Crystal & Space group & Case & Theory & Remark & Result & lab value \\
\hline
CN & Pnnm, orthorhombic & ε$_{biax}$ = +1.6% in the (010) plane & PBEsol on HSE06 bands with spin–orbit coupling & - & electron mobility (directional average, 300 K) 53.46 cm²/(V s); 300 K electron mobility averaged within the strain plane 34.53 cm²/(V s); electron mobility μ$_e$ normal to the strain plane at 300 K 91.31 cm²/(V s); μ$_p$ at 300 K (isotropic average) 847.8 cm²/(V s); mean in-plane hole mobility at 300 K (plane of strain) 545.1 cm²/(V s); component of the hole mobility tensor normal to the strained plane at 300 K 1453 cm²/(V s) & - \\
cubic cadmium selenide & F$\bar{4}$3m, cubic & +1% [110] uniaxial strain & PBEsol on HSE06 bands with spin–orbit coupling & - & electron mobility (directional average, 300 K) 765.6 cm²/(V s); electron mobility along the stress direction at 300 K 767.9 cm²/(V s); electron mobility μ$_e$ at 300 K averaged over directions normal to the stress axis 764.5 cm²/(V s); μ$_p$ at 300 K (isotropic average) 48.52 cm²/(V s); hole mobility parallel to the applied stress at 300 K 39.17 cm²/(V s); average hole mobility perpendicular to the stress at 300 K 53.20 cm²/(V s) & unstrained CdSe (zincblende, F-43m): hole mobility = 10 cm²/(V s) (intrinsic); unstrained CdSe (β, F-43m): electron mobility = 500 cm²/(V s) (single crystal, 300 K, largest measured, nearly pure) \\
germanium monoselenide & P3m1, trigonal & - & PBEsol on HSE06 bands with spin–orbit coupling & - & electron mobility (directional average, 300 K) 147.0 cm²/(V s); basal-plane electron mobility at 300 K 156.3 cm²/(V s); electron mobility μ$_e$ in the c direction at 300 K 128.4 cm²/(V s); μ$_p$ at 300 K (isotropic average) 169.7 cm²/(V s); μ$_h$ in the basal plane at 300 K 109.4 cm²/(V s); hole mobility along the c axis at 300 K 290.3 cm²/(V s) & GeSe (orthorhombic, Pnma): hole mobility = 70 cm²/(V s), hole mobility = 128.6 cm²/(V s) (p-type), hole mobility = 100 cm²/(V s) (300 K) \\
RbInO$_2$ & R$\bar{3}$m, rhombohedral & +3% [0001] uniaxial strain & PBEsol on HSE06 bands with spin–orbit coupling & - & electron mobility (directional average, 300 K) 130.2 cm²/(V s); electron mobility along the stress direction at 300 K 99.70 cm²/(V s); electron mobility μ$_e$ at 300 K averaged over directions normal to the stress axis 145.4 cm²/(V s) & - \\
ScInN2 & R-3m & +1.6% biaxial strain in the (0001) plane & PBEsol on HSE06 bands with spin–orbit coupling & - & electron mobility (directional average, 300 K) 212.7 cm²/(V s); 300 K electron mobility averaged within the strain plane 205.1 cm²/(V s); electron mobility μ$_e$ normal to the strain plane at 300 K 227.8 cm²/(V s); μ$_p$ at 300 K (isotropic average) 81.86 cm²/(V s); mean in-plane hole mobility at 300 K (plane of strain) 61.81 cm²/(V s); component of the hole mobility tensor normal to the strained plane at 300 K 122.0 cm²/(V s) & - \\
1T-HfS2 & P-3m1 & +3.6% shear strain between [1-100] and [11-20] & PBEsol on HSE06 bands with spin–orbit coupling & - & electron mobility (directional average, 300 K) 35.06 cm²/(V s); μ$_p$ at 300 K (isotropic average) 22.16 cm²/(V s) & - \\
zinc-blende beryllium sulphide & F$\bar{4}$3m, cubic & ε$_{biax}$ = -1.5% in the (001) plane & PBEsol on HSE06 bands with spin–orbit coupling & - & electron mobility (directional average, 300 K) 624.2 cm²/(V s); 300 K electron mobility averaged within the strain plane 539.0 cm²/(V s); electron mobility μ$_e$ normal to the strain plane at 300 K 794.5 cm²/(V s); μ$_p$ at 300 K (isotropic average) 202.6 cm²/(V s); mean in-plane hole mobility at 300 K (plane of strain) 199.5 cm²/(V s); component of the hole mobility tensor normal to the strained plane at 300 K 208.8 cm²/(V s) & - \\
ordered MgS$_{0.5}$Se$_{0.5}$ & P$\bar{4}$m2, tetragonal & - & PBEsol on HSE06 bands with spin–orbit coupling & - & electron mobility (directional average, 300 K) 239.6 cm²/(V s); basal-plane electron mobility at 300 K 237.4 cm²/(V s); electron mobility μ$_e$ in the c direction at 300 K 244.1 cm²/(V s); μ$_p$ at 300 K (isotropic average) 14.34 cm²/(V s); μ$_h$ in the basal plane at 300 K 16.98 cm²/(V s); hole mobility along the c axis at 300 K 9.042 cm²/(V s) & - \\
B3PAsSb & P3m1 & - & PBEsol on HSE06 bands with spin–orbit coupling & - & electron mobility (directional average, 300 K) 872.5 cm²/(V s); basal-plane electron mobility at 300 K 889.0 cm²/(V s); electron mobility μ$_e$ in the c direction at 300 K 839.7 cm²/(V s); electron mobility along the stress direction at 300 K 839.7 cm²/(V s); electron mobility μ$_e$ at 300 K averaged over directions normal to the stress axis 889.0 cm²/(V s); μ$_p$ at 300 K (isotropic average) 2206 cm²/(V s) & - \\
2H-WS2 & P63/mmc & +2% uniaxial strain along [1-100] & PBEsol on HSE06 bands with spin–orbit coupling & - & electron mobility (directional average, 300 K) 299.3 cm²/(V s); electron mobility along the stress direction at 300 K 421.4 cm²/(V s); electron mobility μ$_e$ at 300 K averaged over directions normal to the stress axis 238.2 cm²/(V s); μ$_p$ at 300 K (isotropic average) 1053 cm²/(V s); hole mobility parallel to the applied stress at 300 K 1441 cm²/(V s); average hole mobility perpendicular to the stress at 300 K 859.5 cm²/(V s) & - \\
Ti$_2$Pt$_2$GeSi & R3m, rhombohedral & -0.75% [0001] uniaxial strain & PBEsol on HSE06 bands with spin–orbit coupling & - & electron mobility (directional average, 300 K) 92.48 cm²/(V s); electron mobility along the stress direction at 300 K 91.00 cm²/(V s); electron mobility μ$_e$ at 300 K averaged over directions normal to the stress axis 93.21 cm²/(V s); μ$_p$ at 300 K (isotropic average) 87.42 cm²/(V s); hole mobility parallel to the applied stress at 300 K 130.3 cm²/(V s); average hole mobility perpendicular to the stress at 300 K 65.96 cm²/(V s) & - \\
ordered Ga$_{0.5}$Al$_{0.5}$N & P4/mmm, tetragonal & - & PBEsol on HSE06 bands with spin–orbit coupling & - & electron mobility (directional average, 300 K) 1019 cm²/(V s); basal-plane electron mobility at 300 K 929.8 cm²/(V s); electron mobility μ$_e$ in the c direction at 300 K 1197 cm²/(V s) & Ga0.5Al0.5N (alloy, P63mc): electron mobility = 74 cm²/(V s) (film, 4.4e+18 carriers per cm³, n-type, Si-In co-doped), electron mobility = 33.6 cm²/(V s) (film, doped, 1.4e+18 carriers per cm³, 295 K, Hall mobility, van der Pauw Hall effect) \\
YSc$_2$InN$_4$ & Pmm2, orthorhombic & ε$_{biax}$ = -1% in the (010) plane & PBEsol on HSE06 bands with spin–orbit coupling & - & electron mobility (directional average, 300 K) 359.7 cm²/(V s); 300 K electron mobility averaged within the strain plane 476.9 cm²/(V s); electron mobility μ$_e$ normal to the strain plane at 300 K 125.4 cm²/(V s); μ$_p$ at 300 K (isotropic average) 136.8 cm²/(V s); mean in-plane hole mobility at 300 K (plane of strain) 171.4 cm²/(V s); component of the hole mobility tensor normal to the strained plane at 300 K 67.59 cm²/(V s) & - \\
zinc silicon nitride & R$\bar{3}$m, rhombohedral & +1% [0001] uniaxial strain & PBEsol on HSE06 bands with spin–orbit coupling & - & electron mobility (directional average, 300 K) 118.9 cm²/(V s); electron mobility along the stress direction at 300 K 131.0 cm²/(V s); electron mobility μ$_e$ at 300 K averaged over directions normal to the stress axis 112.9 cm²/(V s) & - \\
Ba$_2$Mg$_2$P$_2$O & I4/mmm, tetragonal & - & PBEsol on HSE06 bands with spin–orbit coupling & - & electron mobility (directional average, 300 K) 179.5 cm²/(V s); basal-plane electron mobility at 300 K 244.2 cm²/(V s); electron mobility μ$_e$ in the c direction at 300 K 50.18 cm²/(V s); μ$_p$ at 300 K (isotropic average) 43.57 cm²/(V s); μ$_h$ in the basal plane at 300 K 59.27 cm²/(V s); hole mobility along the c axis at 300 K 12.16 cm²/(V s) & - \\
Ag$_2$CdSnS$_4$ & I$\bar{4}$2m, tetragonal & - & PBEsol on HSE06 bands with spin–orbit coupling & - & electron mobility (directional average, 300 K) 444.5 cm²/(V s); basal-plane electron mobility at 300 K 432.2 cm²/(V s); electron mobility μ$_e$ in the c direction at 300 K 469.0 cm²/(V s); μ$_p$ at 300 K (isotropic average) 31.34 cm²/(V s); μ$_h$ in the basal plane at 300 K 29.36 cm²/(V s); hole mobility along the c axis at 300 K 35.30 cm²/(V s) & - \\
AlBN2 & Pmn21 & +2% biaxial strain in the (100) plane & PBEsol on HSE06 bands with spin–orbit coupling & - & electron mobility (directional average, 300 K) 223.1 cm²/(V s); 300 K electron mobility averaged within the strain plane 232.1 cm²/(V s); electron mobility μ$_e$ normal to the strain plane at 300 K 205.1 cm²/(V s); μ$_p$ at 300 K (isotropic average) 66.65 cm²/(V s); mean in-plane hole mobility at 300 K (plane of strain) 23.87 cm²/(V s); component of the hole mobility tensor normal to the strained plane at 300 K 152.2 cm²/(V s) & - \\
rock-salt CaSe & Fm-3m & +1% uniaxial strain along [111] & PBEsol on HSE06 bands with spin–orbit coupling & - & electron mobility (directional average, 300 K) 68.18 cm²/(V s); electron mobility along the stress direction at 300 K 68.54 cm²/(V s); electron mobility μ$_e$ at 300 K averaged over directions normal to the stress axis 68.00 cm²/(V s); μ$_p$ at 300 K (isotropic average) 40.24 cm²/(V s); hole mobility parallel to the applied stress at 300 K 32.40 cm²/(V s); average hole mobility perpendicular to the stress at 300 K 44.16 cm²/(V s) & - \\
2H-zinc(II) selenide & - & - & PBEsol on HSE06 bands with spin–orbit coupling & - & electron mobility (directional average, 300 K) 731.9 cm²/(V s); basal-plane electron mobility at 300 K 708.1 cm²/(V s); electron mobility μ$_e$ in the c direction at 300 K 779.3 cm²/(V s); μ$_p$ at 300 K (isotropic average) 62.05 cm²/(V s); μ$_h$ in the basal plane at 300 K 72.19 cm²/(V s); hole mobility along the c axis at 300 K 41.76 cm²/(V s) & ZnSe (F-43m): electron mobility = 530 cm²/(V s) (300 K, undoped); ZnSe (zincblende, F-43m): electron mobility = 530 cm²/(V s) (298 K), hole mobility = 28 cm²/(V s) (300 K, intrinsic) \\
CdAlSbSe & R3m, rhombohedral & - & PBEsol on HSE06 bands with spin–orbit coupling & - & electron mobility (directional average, 300 K) 1117 cm²/(V s); basal-plane electron mobility at 300 K 1016 cm²/(V s); electron mobility μ$_e$ in the c direction at 300 K 1317 cm²/(V s); 300 K electron mobility averaged within the strain plane 1016 cm²/(V s); electron mobility μ$_e$ normal to the strain plane at 300 K 1317 cm²/(V s); μ$_p$ at 300 K (isotropic average) 271.0 cm²/(V s) & - \\
MoSTe & R3m & - & PBEsol on HSE06 bands with spin–orbit coupling & - & electron mobility (directional average, 300 K) 100.7 cm²/(V s); basal-plane electron mobility at 300 K 98.24 cm²/(V s); electron mobility μ$_e$ in the c direction at 300 K 105.5 cm²/(V s); 300 K electron mobility averaged within the strain plane 98.24 cm²/(V s); electron mobility μ$_e$ normal to the strain plane at 300 K 105.5 cm²/(V s); μ$_p$ at 300 K (isotropic average) 121.4 cm²/(V s) & - \\
GaAl$_2$P$_2$As & I$\bar{4}$m2, tetragonal & ε$_{biax}$ = +4.5% in the (001) plane & PBEsol on HSE06 bands with spin–orbit coupling & - & electron mobility (directional average, 300 K) 262.9 cm²/(V s); 300 K electron mobility averaged within the strain plane 372.3 cm²/(V s); electron mobility μ$_e$ normal to the strain plane at 300 K 43.98 cm²/(V s); μ$_p$ at 300 K (isotropic average) 471.3 cm²/(V s); mean in-plane hole mobility at 300 K (plane of strain) 362.7 cm²/(V s); component of the hole mobility tensor normal to the strained plane at 300 K 688.4 cm²/(V s) & - \\
MgTiRhIn & F$\bar{4}$3m, cubic & - & PBEsol on HSE06 bands with spin–orbit coupling & - & electron mobility (directional average, 300 K) 47.99 cm²/(V s); μ$_p$ at 300 K (isotropic average) 26.90 cm²/(V s) & - \\
argutite (germania) & - & ε$_{biax}$ = -1% in the (110) plane & PBEsol on HSE06 bands with spin–orbit coupling & - & electron mobility (directional average, 300 K) 402.1 cm²/(V s); 300 K electron mobility averaged within the strain plane 425.8 cm²/(V s); electron mobility μ$_e$ normal to the strain plane at 300 K 354.8 cm²/(V s) & - \\
AlBNP & P3m1, trigonal & pressure: 20 GPa & PBEsol on HSE06 bands with spin–orbit coupling & - & electron mobility (directional average, 300 K) 406.8 cm²/(V s); basal-plane electron mobility at 300 K 357.8 cm²/(V s); electron mobility μ$_e$ in the c direction at 300 K 504.7 cm²/(V s); μ$_p$ at 300 K (isotropic average) 212.8 cm²/(V s); μ$_h$ in the basal plane at 300 K 289.4 cm²/(V s); hole mobility along the c axis at 300 K 59.55 cm²/(V s) & - \\
zinc(II) oxide & R3m, rhombohedral & - & PBEsol on HSE06 bands with spin–orbit coupling & - & electron mobility (directional average, 300 K) 368.1 cm²/(V s); electron mobility μ$_e$ in the c direction at 300 K 359.0 cm²/(V s); electron mobility along the stress direction at 300 K 359.0 cm²/(V s) & ZnO (hexagonal, P63mc): electron mobility = 96 cm²/(V s) (single crystal, 6.6e+17 carriers per cm³, along c, Hall mobility, hydrothermal, n-type); ZnO (phase not stated): electron mobility = 183 cm²/(V s) (single crystal, 2e+18 carriers per cm³, 298 K, Hall mobility, n-type, gas-phase grown) \\
rhombohedral indium monoselenide & - & - & PBEsol on HSE06 bands with spin–orbit coupling & - & electron mobility (directional average, 300 K) 1036 cm²/(V s); basal-plane electron mobility at 300 K 871.1 cm²/(V s); electron mobility μ$_e$ in the c direction at 300 K 1365 cm²/(V s); electron mobility along the stress direction at 300 K 871.1 cm²/(V s); electron mobility μ$_e$ at 300 K averaged over directions normal to the stress axis 1118 cm²/(V s); μ$_p$ at 300 K (isotropic average) 126.8 cm²/(V s) & electron mobility = 1390 cm²/(V s) (3.2e+14 carriers per cm³, in the basal plane, 295 K, Hall mobility, Hall effect); InSe (phase not stated): hole mobility = 5 cm²/(V s) \\
4H-tin(IV) sulfide & - & - & PBEsol on HSE06 bands with spin–orbit coupling & - & electron mobility (directional average, 300 K) 91.58 cm²/(V s); basal-plane electron mobility at 300 K 99.68 cm²/(V s); electron mobility μ$_e$ in the c direction at 300 K 75.39 cm²/(V s) & SnS2 (P-3m1): electron mobility = 51.5 cm²/(V s) (295 K, Hall mobility, highest value in a review's table), electron mobility = 18 cm²/(V s) (Hall mobility, n-type), electron mobility = 50 cm²/(V s) (single crystal) \\
BaSr$_2$S$_3$ & P$\bar{3}$m1, trigonal & - & PBEsol on HSE06 bands with spin–orbit coupling & - & electron mobility (directional average, 300 K) 43.50 cm²/(V s); basal-plane electron mobility at 300 K 44.05 cm²/(V s); electron mobility μ$_e$ in the c direction at 300 K 42.41 cm²/(V s) & - \\
chalcopyrite BeSiAs$_2$ & - & - & PBEsol on HSE06 bands with spin–orbit coupling & - & electron mobility (directional average, 300 K) 512.3 cm²/(V s); basal-plane electron mobility at 300 K 490.1 cm²/(V s); electron mobility μ$_e$ in the c direction at 300 K 556.7 cm²/(V s); μ$_p$ at 300 K (isotropic average) 645.4 cm²/(V s); μ$_h$ in the basal plane at 300 K 660.4 cm²/(V s); hole mobility along the c axis at 300 K 615.4 cm²/(V s) & - \\
BaSrSi & F$\bar{4}$3m, cubic & - & PBEsol on HSE06 bands with spin–orbit coupling & - & electron mobility (directional average, 300 K) 19.17 cm²/(V s); μ$_p$ at 300 K (isotropic average) 25.34 cm²/(V s) & - \\
B$_2$AsSb & P$\bar{4}$m2, tetragonal & -1.5% [001] uniaxial strain & PBEsol on HSE06 bands with spin–orbit coupling & doubtful & electron mobility (directional average, 300 K) 1242 cm²/(V s); electron mobility along the stress direction at 300 K 233.5 cm²/(V s); electron mobility μ$_e$ at 300 K averaged over directions normal to the stress axis 1746 cm²/(V s) & - \\